Computed values

BiPdPtSb [P3m1] / DFT (PBEsol) / mean atomic volume 21.4 Å³/atom
Sc4MgZnS8 [F-43m] / DFT (PBEsol) / mean atomic volume 20.6 Å³/atom
Ga4InP5 [Cm] / PET-MAD-S 1.6 (machine-learned potential) / mean atomic volume 21.2 Å³/atom
NbMoSn2S5Se3 [Cm] / DFT-LDA / mean atomic volume 21.7 Å³/atom
GeIn2Te4 [R3m] / r2SCAN+rVV10 / mean atomic volume 29.9 Å³/atom
Ag2BrCl [P4/mmm] / GFN1-xTB (tight binding) / mean atomic volume 23.5 Å³/atom
Al4In4S3Se3Te2 [P3m1] / PBE+D3(BJ)+SOC / mean atomic volume 26.8 Å³/atom
fct FePt / MACE-MPA-0 (machine-learned potential) / mean atomic volume 14.1 Å³/atom; vs expt.: volume 13.80 Å³/atom (diffraction)
ReWMo2P4I4 [Pm] / rev-vdW-DF2 / mean atomic volume 22.1 Å³/atom
GdN [Fm-3m] / DFT (PBEsol) / mean atomic volume 14.9 Å³/atom; vs expt.: volume 15.62 Å³/atom (diffraction)
HfO4Zr [P2_1/m] / DFT (PBE) / mean atomic volume 11.4 Å³/atom
NiZnInSb [P3m1] / SevenNet-0 (machine-learned potential) / mean atomic volume 19.6 Å³/atom
AlCo2Ga [P4/mmm] / DFT (PBEsol) / mean atomic volume 11.3 Å³/atom
Zn3Ag5 [Amm2] / vdW-DF-C09 / mean atomic volume 15.5 Å³/atom
NbP4Ta3 [C2] / PET-MAD-S 1.6 (machine-learned potential) / mean atomic volume 15.8 Å³/atom
C3Ge3Si5Sn [Cm] / GFN1-xTB (tight binding) / mean atomic volume 16.7 Å³/atom
NbRu3Ta2 [P4/mmm] / DFT (PBEsol) / mean atomic volume 15.6 Å³/atom
BaPb [P2_1/m] / DFT (PBE) / mean atomic volume 42.4 Å³/atom
CaCl2-type Br2Ca [Pnnm] / DFT (r2SCAN) / mean atomic volume 33.1 Å³/atom; vs expt.: volume 32.74 Å³/atom (diffraction)
Hg4STe3 [P-43m] / PET-OMat-S+D3(BJ) (machine-learned potential) / mean atomic volume 32.7 Å³/atom
LiCa3MgB3N6 [R-3m] / PET-OMat-S (machine-learned potential) / mean atomic volume 12.3 Å³/atom
GaIn2Se3 [Cm] / PBE+D3(BJ) / mean atomic volume 27.5 Å³/atom
Hg2SeTe [P-4m2] / Stillinger-Weber (force field) / mean atomic volume 30.8 Å³/atom
ZnZr2 [I4/mmm] / PET-OMat-S (machine-learned potential) / mean atomic volume 20.5 Å³/atom